DFT results

Crystal, Symmetry, Theory, Result, experimental value
TlV3O6(SeO3)2, "P6_3, hexagonal", r²SCAN, volume 14.1 Å³ per atom, "volume 13.96 Å³/atom (296 K, diffraction)"
NiCuZn, "Imm2, orthorhombic", r²SCAN, states at the Fermi level 0.38 per eV per atom, -
CaAgW2O8, P-1, r²SCAN, mean spins with what they induce (Ag) 0.76 μB, -
Nb2W3Mo6, "C2/m, monoclinic", r²SCAN, energy of formation -0.04 eV per atom, -
Pb2Pa2O7, "Cmmm, orthorhombic", r²SCAN, mean electron mass 1.60 electron masses, -
Yb2Fe17, P63/mmc, r²SCAN, states at Fermi level with spin-orbit coupling 1.03 per eV per atom, -
IrSI, "Pmmn, orthorhombic", r²SCAN+rVV10, energy of formation -0.30 eV per atom, -
C2H8N4O3, "P2_1/c, monoclinic", r²SCAN+rVV10, "electrons per atom (filled shells, N 2p) 4.0; band centre from the valence band top (filled shells, N 2p) -4.94 eV", -